Simulation summary

| Compound | Space group | Case | Functional | Remark | Result | measured |
|---|---|---|---|---|---|---|
| SiP2O7 | P63/m | +2% biaxial strain in the (0001) plane, other dimensions held | HSE06@PBE | - | calculated direct band gap 7.869 eV | - |
| Sc<sub>2</sub>TeS | R3m, rhombohedral | +2% biaxial strain in the (10-10) plane | DFT-r2SCAN | doubtful: the k-mesh, or the interpolation on it, may be too coarse | density of states within about 0.2 eV of the Fermi energy 0.226 states/eV per atom; mean Fermi velocity ⟨v<sub>F</sub>⟩ 2.698 10⁵ m/s | - |
| SrMnBi<sub>2</sub> | I-4m2, tetragonal | at 3 GPa | DFT-PBEsol | - | cell volume per atom 26.5 Å3/atom | SrMnBi2 (I4/mmm) at ambient pressure: volume = 30.32 Å³/atom (diffraction) |
| Zr<sub>2</sub>CoNiBi<sub>2</sub> | P-4m2, tetragonal | - | DFT-PBEsol | - | second-order elastic constant C<sub>33</sub> 235.6 GPa; second-order elastic constant C<sub>44</sub> 51.17 GPa; Poisson's ratio (Voigt–Reuss–Hill average) 0.290; polycrystalline P-wave velocity 4.528 km s⁻¹; S-wave velocity of the polycrystalline material 2.463 km s⁻¹; Debye temperature from elastic wave velocities 303.7 K | - |
| HfVSb | I4/mmm, tetragonal | -0.5% biaxial strain in the (110) plane | DFT-r2SCAN | - | out-of-plane strain normal to (110) 0.250 % | - |
| Mg<sub>4</sub>N<sub>2</sub>Se | Cmcm, orthorhombic | - | PET-OMat-S (machine-learned potential) | - | cell volume per atom 14.3 Å3/atom | - |
| NbRu2In | Fm-3m | - | vdW-DF-cx | - | calculated E<sub>gap</sub> 0.00 eV | - |
| In<sub>3</sub>Ga<sub>3</sub>PSb<sub>5</sub> | Pmm2, orthorhombic | -2.4% biaxial strain in the (001) plane | DFT-PBEsol | - | cell volume per atom 23.6 Å3/atom | - |
| Ti<sub>6</sub>RhCu | I4/mmm, tetragonal | - | SCAN+rVV10 | - | density of states within about 0.2 eV of the Fermi energy 0.945 states/eV per atom | - |
| NbV<sub>7</sub>B<sub>8</sub> | C2, monoclinic | +1% biaxial strain in the (001) plane | DFT-HSE06 | - | calculated E<sub>gap</sub> 0.00 eV | - |
| Ba<sub>2</sub>Mg<sub>6</sub>SnSi<sub>2</sub> | Cm, monoclinic | - | DFT-PBEsol | - | cell volume per atom 26.4 Å3/atom | - |
| Nb<sub>4</sub>Mo<sub>8</sub>IrRh<sub>3</sub> | Cm, monoclinic | +1.5% biaxial strain in the (001) plane | SevenNet-0 (machine-learned potential) | - | cell volume per atom 16.4 Å3/atom | - |
| RbLiTeBr<sub>4</sub>Cl<sub>2</sub> | C2, monoclinic | - | DFT-r2SCAN | - | formation energy from the elements -1.26 eV/atom | - |
| ZnWSe4 | C2/c | - | r2SCAN+rVV10 | - | formation energy from the elements -0.26 eV/atom | - |
| MnFePtNi | Pmmm, orthorhombic | - | BLYP | - | calculated E<sub>gap</sub> 0.00 eV | - |
| Ni<sub>3</sub>Au<sub>2</sub>Zn<sub>3</sub> | P-4m2, tetragonal | +1.5% uniaxial strain along [001] | DFT-r2SCAN | - | a 3.731 Å; cell length c 7.639 Å; ρ<sub>calc</sub> 11.97 g/cm3; ⟨d<sub>NN</sub>⟩ 2.628 Å; smallest first-neighbour distance of gold 2.623 Å; maximum first-shell bond length around gold 2.717 Å | - |
| AgAlO<sub>2</sub> | Pna2<sub>1</sub>, orthorhombic | +1% biaxial strain in the (001) plane | DD-PBE0 | - | calculated E<sub>gap</sub> 2.89 eV | unstrained AgAlO2 (Pna21): band gap = 2.83 eV |
| Sr2HfMoO6 | Fm-3m | - | DFT-HSE06 | - | calculated E<sub>gap</sub> 0.00 eV | - |
| trigonal ordered Ba0.5Sr0.5RhO3 | P3m1, no. 156 | - | PET-OMat-S (machine-learned potential) | - | cell volume per atom 14.6 Å3/atom | - |
| In3Al2P3As2 | R3m | -1.2% biaxial strain in the (0001) plane | GFN1-xTB (tight binding) | - | cell volume per atom 24.1 Å3/atom | - |
| delta-SnAu | P6<sub>3</sub>/mmc, hexagonal | - | DFT-r2SCAN | - | density of states within about 0.2 eV of the Fermi energy 0.310 states/eV per atom; mean Fermi velocity ⟨v<sub>F</sub>⟩ 11.89 10⁵ m/s; modulus of rigidity (Hill average) 23.02 GPa; Young's modulus E in the Hill approximation 63.48 GPa; second-order elastic constant C<sub>11</sub> 110.2 GPa; second-order elastic constant C<sub>12</sub> 79.89 GPa | Young's modulus = 87 GPa (δ, bulk specimen, nanoindentation) |
| zircon-type LuVO<sub>4</sub> | - | - | DFT-HSE06 | - | calculated E<sub>gap</sub> 4.45 eV | optical gap = 3.76 eV (at an unstated temperature, by optical absorption, on a single crystal) |
| Pb2MgSbBi | Cmc21 | - | GAM | doubtful: it relaxed to a cell whose proportions differ from the given one's by over 8% | lowest zone-center optical phonon frequency (negative if imaginary) 18.25 cm-1 | - |
| LiYBr<sub>4</sub> | P2/m, monoclinic | - | PET-OMAD-S+D3(BJ) (machine-learned potential) | - | formation energy from the elements -2.02 eV/atom | - |